{"compound": "orthorhombic ordered W0.5Mo0.5O3", "space_group": "Amm2, orthorhombic", "method": "DFT-PBE", "volume [Å³ per atom]": 14}
{"compound": "tetragonal Mn2Sb", "space_group": "P4/nmm", "method": "DFT (LDA)", "net magnetic moment [μB per atom]": 0.0, "measured": "saturation moment per atom = 0.553 μB (polycrystal, SQUID magnetometry)"}
{"compound": "orthorhombic TiNbSi4", "space_group": "F222, orthorhombic", "system": "ε_[001] = -0.75%, uniaxial", "method": "DFT-PBEsol", "density of states within about 0.2 eV of the Fermi level [states/eV per atom]": 0.249, "uniaxial stress, positive in tension [GPa]": -3.278}
{"compound": "tetragonal SnSrHf2O6", "space_group": "P4/mmm, tetragonal", "system": "P = 3 GPa", "method": "PET-OMat-S (machine-learned potential)", "elastic constant C44 [GPa]": 72.56}
{"compound": "tetragonal potassium tetrafluoropalladate(II) (K2PdF4)", "space_group": "I4/mmm, tetragonal", "method": "DFT-PBE", "volume [Å³ per atom]": 18}
{"compound": "cubic Laves phase lanthanum dialuminide", "method": "DFT-PBE", "bulk modulus [GPa]": 67, "measured": "bulk modulus = 69 GPa"}
{"compound": "orthorhombic Ti2TaMoSe8", "space_group": "Pmm2, orthorhombic", "system": "+2.4% equibiaxial strain in (010)", "method": "DFT-PBEsol", "calculated band gap [eV]": 0.0}
{"compound": "monoclinic Sc2InAl2N5", "space_group": "C2/c, monoclinic", "method": "PET-OMat-S (machine-learned potential)", "formation energy [eV per atom]": -1.1}
{"compound": "monoclinic NbWGeSi3", "space_group": "Cm, monoclinic", "method": "DFT-r2SCAN", "density of states within about 0.2 eV of the Fermi level [states/eV per atom]": 0.242}
{"compound": "monoclinic SnSi5Ge6", "space_group": "C2, monoclinic", "system": "(010)-plane biaxial strain: +2%, cell clamped out of plane", "method": "DFT-PBE", "energy relative to the unstrained cell [meV/atom]": 8.885, "mean in-plane stress, positive in tension [GPa]": 2.927}
{"compound": "orthorhombic W5Ni", "space_group": "Cmmm, orthorhombic", "system": "P = 7.5 GPa", "method": "DFT-PBEsol", "volume [Å³ per atom]": 15}
{"compound": "trigonal PbMgSeTe", "space_group": "P3m1, trigonal", "system": "P = 4.5 GPa", "method": "revTPSS", "volume [Å³ per atom]": 31}
{"compound": "rhombohedral ordered SnS0.2Se0.8", "space_group": "R-3m, rhombohedral", "system": "+1% equibiaxial strain in (0001)", "method": "DFT (LDA)", "volume [Å³ per atom]": 25}
{"compound": "trigonal NbSiC2", "space_group": "P3m1, trigonal", "method": "SevenNet-0 (machine-learned potential)", "volume [Å³ per atom]": 12}
{"compound": "cubic Fe5ZnO8", "space_group": "F-43m, cubic", "method": "DFT-PBEsol", "spin polarisation near the Fermi level [%]": -26.64, "largest spin moment on one atom [μB]": 3.688}
{"compound": "trigonal Cd5ZnS5Se", "space_group": "P3m1, trigonal", "method": "PET-OMAD-S (machine-learned potential)", "elastic constant C44 [GPa]": 15.19, "Poisson's ratio (Hill average)": 0.368, "longitudinal speed of sound in a polycrystal [km/s]": 4.099, "transverse speed of sound in a polycrystal [km/s]": 1.876, "elastic Debye temperature [K]": 217.2}
{"compound": "InAlPSb", "space_group": "P3m1", "system": "+2.25% biaxial strain in the (11-20) plane, other dimensions held", "method": "DFT-PBEsol", "energy relative to the unstrained cell [meV/atom]": 11.32, "mean in-plane stress, positive in tension [GPa]": 2.859}
{"compound": "monoclinic ordered Ge0.5Si0.5O2", "space_group": "C2, monoclinic", "system": "P = 3 GPa", "method": "DFT (LDA)", "remark": "doubtful", "hole mass (harmonic mean over directions) [m_e]": 3.198}
{"compound": "Mg2Al2O5", "space_group": "P-1", "method": "DFT-PBE", "calculated band gap [eV]": 3.3}
{"compound": "tetragonal AuPdNi2", "space_group": "I-4m2, tetragonal", "method": "PET-OMat-S (machine-learned potential)", "bulk modulus [GPa]": 171}
{"compound": "tetragonal ordered Ga0.75Al0.25As", "space_group": "P-4m2, tetragonal", "system": "+1% equibiaxial strain in (001)", "method": "DFT-PBE", "energy relative to the unstrained cell [meV/atom]": 1.543, "mean in-plane stress, positive in tension [GPa]": 1.030}
{"compound": "delta-titanium(III) nitride", "system": "ε_[110] = -1%, uniaxial", "method": "DFT-PBE", "volume [Å³ per atom]": 10, "measured": "unstrained TiN (Fm-3m): volume = 9.51 Å³/atom (diffraction)"}
{"compound": "Mn2NCl", "space_group": "Pm", "method": "DFT-PBEsol", "formation energy [eV per atom]": -0.4}
{"compound": "tetragonal BNT (NaBiTi2O6)", "space_group": "P4mm, tetragonal", "method": "DFT-PBEsol", "static dielectric constant": 51, "measured": "Na0.5Bi0.5TiO3 (rhombohedral perovskite, R3c): static permittivity = 150 (ceramic, 10 K, IR and THz spectroscopy)"}